First-principles data

At the r²SCAN+U level, Mn2AcTlO6 (Imm2, no. 44) shows an atomic volume of 12.0 Å^3/atom.

According to r²SCAN, YBaB12 (P4/mmm, no. 123) has an atomic volume of 10.4 Å^3/atom.

At the r²SCAN+rVV10 level, CuBaAsS4 (I-4, no. 82) shows an atomic volume of 26.3 Å^3/atom.

According to r²SCAN, Ga3Zn4Sr2Ge (P-4m2, no. 115) has an atomic volume of 20.2 Å^3/atom.

At the r²SCAN level, Sn2CuSc (Cmcm, no. 63) shows an atomic volume of 21.5 Å^3/atom.

According to r²SCAN, Al2Zn4MgBa (R-3m, no. 166) has an atomic volume of 20.8 Å^3/atom.

At the r²SCAN+rVV10 level, IrNbSe4 (Cm, no. 8) shows an atomic volume of 21.9 Å^3/atom.

At the r²SCAN+rVV10 level, Na2Pb3PuSe6 (C2/m) shows an atomic volume of 27.2 Å^3/atom.

At the r²SCAN level, AgMgBa4 (P4/mmm, no. 123) shows an atomic volume of 47.4 Å^3/atom.

At the r²SCAN level, strontium nitride fluoride (R-3m, no. 166) shows an atomic volume of 18.8 Å^3/atom.

According to r²SCAN, SrAgCs2F6 (I4/mmm, no. 139) has an atomic volume of 19.5 Å^3/atom.

At the r²SCAN level, AuAg3 (Pmmm, no. 47) shows an atomic volume of 17.3 Å^3/atom.

According to r²SCAN, ordered Mg1.5Zn0.5Ni (Fd-3m, no. 227) has an atomic volume of 15.5 Å^3/atom.

At the r²SCAN level, Na2GaAlS4 (I-4) shows an atomic volume of 22.6 Å^3/atom.

According to r²SCAN+U+rVV10, MnPbCaCl6 (P-31c, no. 163) has an atomic volume of 27.0 Å^3/atom.

According to r²SCAN, Ga6Mg2Sc (P6/mmm, no. 191) has an atomic volume of 17.8 Å^3/atom.

At the r²SCAN+rVV10 level, C24H24MnN2O8 (P-1, no. 2) shows an atomic volume of 8.7 Å^3/atom.

Experiment gives Ca2(HF)2(AsF6)(HF2)2F (P4322) a volume of 11.20 Å³/atom (diffraction). According to r²SCAN, Ca2(HF)2(AsF6)(HF2)2F (P4322) has an atomic volume of 11.2 Å^3/atom.

At the r²SCAN level, SnAgLa (Pnma, no. 62) shows an atomic volume of 26.6 Å^3/atom.

According to r²SCAN, InRhEr4 (F-43m, no. 216) has an atomic volume of 25.3 Å^3/atom.

Experiment gives Ba4GeAs4 (P-43n) a volume of 33.56 Å³/atom (diffraction). At the r²SCAN+rVV10 level, Ba4GeAs4 (P-43n, no. 218) shows an atomic volume of 33.4 Å^3/atom.

At the r²SCAN level, Sn6Fe6Sc (P6/mmm, no. 191) shows an atomic volume of 17.1 Å^3/atom.

According to r²SCAN, YIr6B5 (C2/m) has an atomic volume of 12.8 Å^3/atom.

At the r²SCAN level, Cu2Y2Sb (P4/mbm, no. 127) shows an atomic volume of 21.1 Å^3/atom.